Ga<sub>2</sub>SiTe [P-4m2, no. 115], against: water by G0W0 from r2SCAN -> calculated band gap by G0W0 0.93 eV
Cu₃TbTe₃ [No. 148] by HSE06 hybrid DFT (remark: 4f levels left out) -> calculated band gap 1.19 eV
PdAg<sub>2</sub>Se (palladium silver selenide) [Cmcm, no. 63], (110)-oriented surface by RPBE -> adsorption energy of CO by RPBE -0.11 eV, adsorption energy of COOH by RPBE 0.50 eV, adsorption energy of CO less that of COOH by RPBE -0.61 eV
Al4As2O9 [Pbam] by G0W0 with spin-orbit coupling -> calculated band gap 6.46 eV
Hf2Cr2C3 [C2/m] by GGA-PBEsol -> shear modulus 144 GPa, Young's modulus 357 GPa
LaTa<sub>3</sub>O<sub>9</sub> (lanthanum tantalum oxide) [Pnma, no. 62] by r2SCAN meta-GGA -> formation energy -3.31 eV per atom
In<sub>4</sub>Te<sub>3</sub> (indium telluride) [Pnnm, no. 58], spin polarization neglected by r2SCAN meta-GGA -> volume 33.2 Å³ per atom [experiment: In4Te3 (Pnnm): volume 31.62 Å³/atom (diffraction)]
anti-CdCl2-type Y<sub>2</sub>C by r2SCAN+rVV10 -> surface energy of the lowest termination of the easiest face 0.98 J/m², work function of the lowest termination of the easiest face 3.62 eV
Mg2GeSiN4 [Pmn21], ion: Cu, by: interstitial, directions: 1 by a search for hops corrected in HSE06 (with a learned potential, which alone relaxed some or all structures) -> migration barrier for interstitial Cu along the easiest path, by HSE06 0.202 eV
In<sub>2</sub>TiO<sub>5</sub> (indium titanium oxide) [Pnma, no. 62] by r2SCAN+rVV10 -> density 6.29 g/cm³, energy above competing phases -4 meV/atom, cohesive energy 5.52 eV/atom [experiment: density 6280 kg/m³]
Ho<sub>3</sub>GaO<sub>6</sub> (holmium gallium oxide) [Cmc2<sub>1</sub>, no. 36] by HSE06 hybrid DFT (remark: 4f levels left out) -> calculated least direct gap 5.49 eV, calculated band gap with spin-orbit coupling 5.35 eV
In<sub>2</sub>Ti<sub>4</sub>ON (10-10) surface [P-3m1, no. 164] by RPBE (remark: on (10−10), next to Ti) -> barrier to splitting adsorbed H2O in RPBE 0.42 eV, transition-state energy for splitting H2O in RPBE -0.07 eV, energy of H2O's fragments side by side in RPBE -1.43 eV
MgCdZn2Te4 [I-42m] by DD-RSH-CAM with spin-orbit coupling -> calculated band gap 2.38 eV
LiBa4Bi3O11 [Amm2] by r2SCAN meta-GGA -> net magnetic moment 0.00 μB per atom
InGe2Bi [I-42d], compare: elements by DFT-LDA -> volume in LDA 29.58 Å³ per atom, formation energy in LDA 0.191 eV per atom
ZrOTe [P4/nmm] by HSE06 hybrid DFT -> volume 21.0 Å³ per atom
Cd5SeS4 [Cmc21] by r2SCAN meta-GGA -> net magnetic moment 0.00 μB per atom
ZrNbTe<sub>4</sub> (zirconium niobium telluride) [C2/m, no. 12] by vdW-DF3-opt2 -> density 6.96 g/cm³, energy above competing phases 42 meV/atom, states at Fermi level 0.59 per eV per atom
Ca<sub>24</sub>Mg<sub>7</sub>SnO<sub>32</sub> (calcium magnesium tin oxide) [Fmmm, no. 69] by r2SCAN meta-GGA -> density 3.53 g/cm³, energy above competing phases 105 meV/atom, cohesive energy 5.45 eV/atom
YbMnO3 [Pnma] by r2SCAN meta-GGA -> volume 10.8 Å³ per atom [experiment: volume 11.02 Å³/atom (diffraction)]
TbAgIn<sub>2</sub> intermetallic [Cmcm, no. 63] by r2SCAN meta-GGA (remark: 4f moments left out) -> net magnetic moment 0.00 μB per atom
CaBi<sub>2</sub>Ta<sub>2</sub>O<sub>9</sub> (calcium bismuth tantalum oxide) [Cmc2<sub>1</sub>, no. 36] by DD-r2SCANH with spin-orbit coupling -> excess of the least direct gap over the band gap by DD-r2SCANH 0.06 eV
HgS<sub>2</sub>C<sub>2</sub>N<sub>2</sub> [C2/m, no. 12] by r2SCAN meta-GGA -> mean electron effective mass 0.94 electron masses
rock-salt TiC (100) surface [Fm-3m, no. 225] by r2SCAN meta-GGA (remark: on (100), N next to Ti, H to C and Ti) -> barrier to splitting gaseous NH3 in r2SCAN 0.40 eV, barrier to splitting adsorbed NH3 in r2SCAN 1.12 eV, transition-state energy for splitting NH3 in r2SCAN 0.401 eV